We ran PBE+U on CoFeF6 (space group P2_1/c) and found that its magnetic moment per atom is 0.00 Bohr magnetons per atom.
When IrTeBr (space group P3m1) is calculated with DFT-HSE06, the calculated E_g^dir is 2.23 eV.
When double perovskite Ca2CrMoO6 is calculated with DFT-r2SCAN, the highest magnetic moment on any atom is 2.23 μB, the saturation magnetic polarisation J_s is 0.21 T, the absolute DOS spin polarization at E_F is 100 % and the lowest energy among non-FM spin configurations, referenced to FM is 32.9 meV per magnetic atom.
We ran DFT-r2SCAN on (H3O)Cs3(SO4)2·H2O (space group P1) and found that its magnetic moment per atom is 0.00 Bohr magnetons per atom.
When La2BrCl2 (space group C2/m) is calculated with HSEsol, the V/N is 31.1 Å³ per atom.
When GdPt2Sn (space group P63/mmc) is calculated with DFT-PBE, the magnetic moment per atom is 0.00 Bohr magnetons per atom.
We ran r2SCAN linear response on RbIrF5 (space group P4/mmm) and found that its θ_CW (linear response) is -12 K.
We ran r2SCAN+D4 on (N2S3)(AsF6)2 (space group P1) and found that its ρ_calc is 2.71 g/cc.
We ran DFT-r2SCAN on LaFe2Si2 (space group I4/mmm) and found that its V/N is 17.1 Å³ per atom.
We ran Slack's formula on r2SCAN's elastic constants on MgGe(BO3)2 (space group R-3) and found that its lattice thermal conductivity at 300 K from the Slack model is 25.7 W/(m K).
We ran DFT-HSE06 on Ba3Pb4Te5Se2 (space group I4/mmm) and found that its calculated E_g^dir is 1.60 eV.
When Cs2TlF5 (space group C2/m) is calculated with DFT-r2SCAN, the ρ_calc is 5.46 g/cc, the energy relative to competing phases is 24 meV atom⁻¹ and the cohesive energy of the solid is 3.54 eV per atom.
When K2V2HCl5 (space group Amm2) is calculated with r2SCAN+U+rVV10, the calculated E_g is 3.29 eV.
When thortveitite-type copper pyroarsenate is calculated with DFT-PBEsol, the frontier d-electron bandwidth W is 2.37 eV, the largest transfer integral within the frontier d-band manifold is 0.300 eV and the frontier d-level spread is 1.22 eV.
We ran DFT-PBE on Gd3RhPt2Sn3 (space group P-62m) and found that its calculated E_g is 0.00 eV.
When Ba2BiNbO6 (space group R3) is calculated with DFT-PBE, the ρ_calc is 6.90 g/cc, the energy relative to competing phases is 25 meV atom⁻¹ and the cohesive energy of the solid is 5.67 eV per atom.
When tantalum pentabromide (space group C2/m) is calculated with DFT-HSE06, the calculated E_g^dir is 2.92 eV.
When SnICl (space group Pnma) is calculated with DFT-HSE06, the calculated E_g is 3.10 eV.
When MgSn2F6 (space group P2_1/c) is calculated with DFT-r2SCAN, the enthalpy of formation is -2.85 eV per atom.
When Na3La2YGe3 (space group Amm2) is calculated with DFT-r2SCAN, the G is 32 GPa and the elastic modulus is 80 GPa.
When Ba2RhNbO6 (space group P-6m2) is calculated with DFT-r2SCAN (remark: the crystal is unstable), the energy cost of O2 loss is 3.76 eV per molecule.
We ran DFT-PBE on KNaMgTe2 (space group Ima2) and found that its ρ_calc is 3.20 g/cc and its cohesive energy of the solid is 2.62 eV per atom.
When cubic perovskite strontium titanate is calculated with DFT-r2SCAN, the ρ_calc is 5.11 g/cc, the energy relative to competing phases is -46 meV atom⁻¹ and the cohesive energy of the solid is 6.45 eV per atom. As measured, it has a density of 5.13 g/cm³ (synthetic).
When MnUF6 (space group Fm-3m) is calculated with r2SCAN+U, the magnetic moment per atom is 0.88 Bohr magnetons per atom.
We ran DD-RSH-CAM with spin-orbit coupling on Tl2TeBr6 (space group I4/m) and found that its calculated E_g is 3.15 eV. When Tl2TeBr6 (P4/mnc) is measured, the optical gap is 2.06 eV (optical).
When MnOF (space group P41212) is calculated with r2SCAN+U, the ρ_calc is 4.62 g/cc and the energy relative to competing phases is 17 meV atom⁻¹.
When Ag3SrTa3O10 (space group Fmm2) is calculated with DFT-r2SCAN, the ρ_calc is 7.87 g/cc, the energy relative to competing phases is 32 meV atom⁻¹ and the cohesive energy of the solid is 6.08 eV per atom.
We ran r2SCAN+D4 on Hg4SF2 (space group Fmm2) and found that its calculated E_g^dir is 1.76 eV.
When Tl2PbGeTe4 (space group I-42m) is calculated with r2SCAN+rVV10, the V/N is 33.1 Å³ per atom.
When SrMnO3 (space group P63/mmc) is calculated with r2SCAN+U, the ρ_calc is 5.12 g/cc and the energy relative to competing phases is 54 meV atom⁻¹.
When Nb4AuCd(010) surface (space group Cmmm) is calculated with DFT-r2SCAN, the γ_surf is 1.62 J/m2.
We ran DFT-PBEsol on Li2CuAsO4 (space group Pmn21) and found that its ρ_calc is 4.13 g/cc.